{"formula": "AlCrLu2O6", "sg": "#123", "xc": "r2SCAN+rVV10", "remark": "not the ground state", "formation energy from the elements [eV per atom]": -3.16}
{"formula": "RbAuF4 (rubidium tetrafluoroaurate)", "sg": "#123", "xc": "LDA", "formation energy from the elements [eV per atom]": -1.79}
{"formula": "Cd3Fe4Ge", "sg": "#123", "xc": "TM", "total magnetic moment per atom [μB/atom]": 1.06}
{"formula": "C25H23NSe", "sg": "#5", "xc": "rVV10", "formation energy from the elements [eV per atom]": -0.08}
{"formula": "MoTi4C2N3", "sg": "#160", "xc": "PBEsol+DMFT", "largest persistent d-electron local moment in the paramagnet [μB]": 0.193, "largest instantaneous d-shell magnetic moment [μB]": 1.677, "effective mass enhancement": 1.147}
{"formula": "Li2Si3O7", "sg": "Pbcm", "case": "+1.6% uniaxial strain along [100]", "xc": "rigid-ion Morse (force field)", "strain-induced change in total energy [meV/atom]": 0.733, "uniaxial stress σ (positive in tension) [GPa]": 1.192}
{"formula": "Na2TiF6", "sg": "P-31m", "xc": "HSE06+BSE", "E_b (lowest direct exciton) [eV]": 3.894, "energy of the lowest optically active exciton [eV]": 4.028, "n_BSE(589 nm)": 1.593, "experiment": "Na2TiF6 (P321): refractive index = 1.419 (at 589 nm, middle principal value)"}
{"formula": "GaInS3", "sg": "#36", "case": "-1.2% equibiaxial strain in (010)", "xc": "HSE06+D3(BJ)", "calculated E_gap [eV]": 2.98, "experiment": "unstrained GaInS3 (P61): band gap = 2.73 eV (imaging spectroscopic ellipsometry)"}
{"formula": "Cu4Pt3Co", "sg": "#12", "xc": "HSEsol", "DOS near E_F (about ±0.2 eV) [states/eV per atom]": 0.291, "spin polarisation in the vicinity of the Fermi level [%]": -11.51, "largest atomic spin magnetic moment [μB]": 2.360}
{"formula": "Ba2CuAsBi", "sg": "#36", "xc": "MACE-MPA-0 (machine-learned potential)", "volume per atom [Å³/atom]": 34.7}
{"formula": "FeCu7", "sg": "#225", "xc": "PBEsol+SOC", "remark": "not the ground state", "DOS near E_F (about ±0.2 eV) [states/eV per atom]": 0.903, "largest atomic spin magnetic moment [μB]": 2.450, "magnitude of the largest atomic orbital magnetic moment [μB]": 0.117}
{"formula": "Mo3TiSe6Te2", "sg": "#44", "xc": "rev-vdW-DF2", "calculated E_gap [eV]": 0.00}
{"formula": "Rh3W", "sg": "#139", "xc": "WC", "remark": "doubtful: it includes the strain energy of another functional's geometry", "formation energy from the elements [eV per atom]": -0.26}
{"formula": "V3Co7", "sg": "C2/m", "case": "+1% biaxial strain in the (100) plane", "xc": "MEAM (force field)", "volume per atom [Å³/atom]": 11.4}
{"formula": "PbB2HfO6", "sg": "#148", "xc": "LDA", "hole effective mass (harmonic mean over directions) [m_e]": 1.774}
{"formula": "Hf3Pb", "sg": "Cmcm", "case": "on the lattice of Hf3Sn", "xc": "r²SCAN", "average nearest-neighbor distance [Å]": 3.032, "mean distance between the lead site and the 12 closest atoms [Å]": 3.122}